Simulation summary

[r2SCAN meta-GGA] rhombohedral NbTa₂N₃ (R32, No. 155), ε_biax = -1.6% in the (101̄0) plane: volume = 10.6 Å³ per atom
[GGA-PBE] TaVS5 (I4mm): volume = 31.9 Å³ per atom
[GGA-PBEsol] fluorite-type In₂Au: volume = 23.3 Å³ per atom [expt.: volume = 22.91 Å³/atom (diffraction)]
[GGA-PBE] orthorhombic Ge₄S₂SeTe (Pmmm, No. 47): volume = 22.7 Å³ per atom
[rigid-ion Morse (force field)] rhombohedral Al₂Mg₃O₆ (R3m, No. 160), pressure: 8 GPa: volume = 10.0 Å³ per atom
[GGA-PBE] hexagonal NbN (P6₃mc, No. 186): volume = 13.1 Å³ per atom [expt.: NbN (Fm-3m): volume = 10.52 Å³/atom (diffraction)]
[r2SCAN meta-GGA] orthorhombic Bi₂ZnSr₂ (Ibam, No. 72), under uniaxial strain of -1.2% in the [001] direction: volume = 33.5 Å³ per atom
[GGA-PBE] tetragonal ScBa₂Te₃F (I4mm, No. 107), pressure: 3 GPa: volume = 33.3 Å³ per atom
[GGA-PBEsol] orthorhombic Ag₂S (Cmcm, No. 63), input structure: Cmcm, No. 63: volume = 19.4 Å³ per atom [expt.: Ag2S (P21/c): volume = 18.93 Å³/atom (diffraction)]
[SevenNet-l3i5 (machine-learned potential)] orthorhombic Mo₃WNb₂ (Cmm2, No. 35), ε_biax = -2% in the (001) plane: volume = 16.4 Å³ per atom
[CHGNet 0.3.0 (machine-learned potential)] orthorhombic SnSi₃O₈ (Pmmm, No. 47): volume = 9.1 Å³ per atom
[GGA-PBEsol] Mg3ZnO4 (Pm-3m), -1.2% uniaxial strain along [111]: volume = 9.4 Å³ per atom
[GGA-PBE] GaAlPSb (R3m): volume = 25.2 Å³ per atom
[GGA-PBEsol] monoclinic Sn₂ZnNa₆ (C2/m, No. 12), ε_biax = +3.6% in the (010) plane: volume = 29.2 Å³ per atom [expt.: unstrained Sn2ZnNa6 (C2/m): volume = 28.26 Å³/atom (293 K, diffraction)]
[MACE-MPA-0+D3(BJ) (machine-learned potential)] monoclinic ZrHfSi₂O₈ (P2, No. 3): volume = 11.3 Å³ per atom
[DFT-LDA] beta-Si₃N₄, initial space group P63/m: volume = 10.3 Å³ per atom [expt.: volume = 10.42 Å³/atom (diffraction)]
[PET-OMat-S (machine-learned potential)] Zn2SSe (P3m1), +1.5% biaxial strain in the (0001) plane: volume = 22.4 Å³ per atom
[GGA-PBE] rhombohedral CuGaInO₄ (R3m, No. 160), under uniaxial strain of +1.5% in the [112̄0] direction: volume = 12.1 Å³ per atom
[PBE+D3(BJ)] orthorhombic Ti₂N₂ClBr (Pmm2, No. 25): volume = 17.3 Å³ per atom
[GGA-PBEsol] monoclinic ZnMnSe₂ (C2/m, No. 12): volume = 18.6 Å³ per atom
[GGA-PBEsol] orthorhombic Al₂Ga₂SbPAs₂ (Aem2, No. 39): volume = 23.5 Å³ per atom
[GGA-PBE] InGaAl2N4 (P-42m), -2% uniaxial strain along [100]: volume = 12.1 Å³ per atom
[r2SCAN meta-GGA] tetragonal AlCuMn₆C₂ (P4/mmm, No. 123) (remark: doubtful): volume = 12.3 Å³ per atom
[RPBE] AuCuSn2 (Pnnm): volume = 22.3 Å³ per atom
[MACE-MPA-0 (machine-learned potential)] cubic perovskite BaGeO₃, initial space group C2/m: volume = 12.6 Å³ per atom
[PET-OMat-S (machine-learned potential)] cubic CdMg₃O₄ (Pm3̄m, No. 221), ε_biax = -1% in the (001) plane: volume = 10.9 Å³ per atom
[GGA-PBE] orthorhombic BAl₃Sb₂As₂ (Amm2, No. 38): volume = 23.9 Å³ per atom
[PET-OMat-S (machine-learned potential)] cubic HgCo₂Ti (Fm3̄m, No. 225): volume = 14.0 Å³ per atom
[GGA-PBEsol] C14 Mn₂Zr (P6₃/mmc, No. 194), under uniaxial strain of -0.75% in the [112̄0] direction: volume = 13.8 Å³ per atom
[GFN1-xTB (tight binding)] orthorhombic Ga₂InN₃ (C222₁, No. 20): volume = 14.1 Å³ per atom
[PET-OMat-S (machine-learned potential)] trigonal Cu₂Cd₃MgO₆ (P3m1, No. 156), ε_biax = +1.6% in the (0001) plane: volume = 14.2 Å³ per atom
[GGA-PBEsol] monoclinic Ti₃SrBa₂O₉ (Pm, No. 6): volume = 12.4 Å³ per atom